DFT results

- K₂ZnTe₂ [Ibam, no. 72]: DD-r2SCANH with spin-orbit coupling theoretical band gap 3.3 eV; vs experiment: band gap 3.0 eV (powder, optical)
- SrZnB₂O₅ [C2, no. 5]: an optimally tuned hybrid with spin-orbit coupling theoretical band gap 7.2 eV
- GaS [R3̄m, no. 166]: r2SCAN+rVV10 theoretical band gap 1.9 eV; vs experiment: GaS (3-layer polytype, R-3m): band gap 2.55 eV (film, room-temperature photoluminescence)
- Sr2CdBr6 [P21/c]: HSE06 theoretical band gap 4.7 eV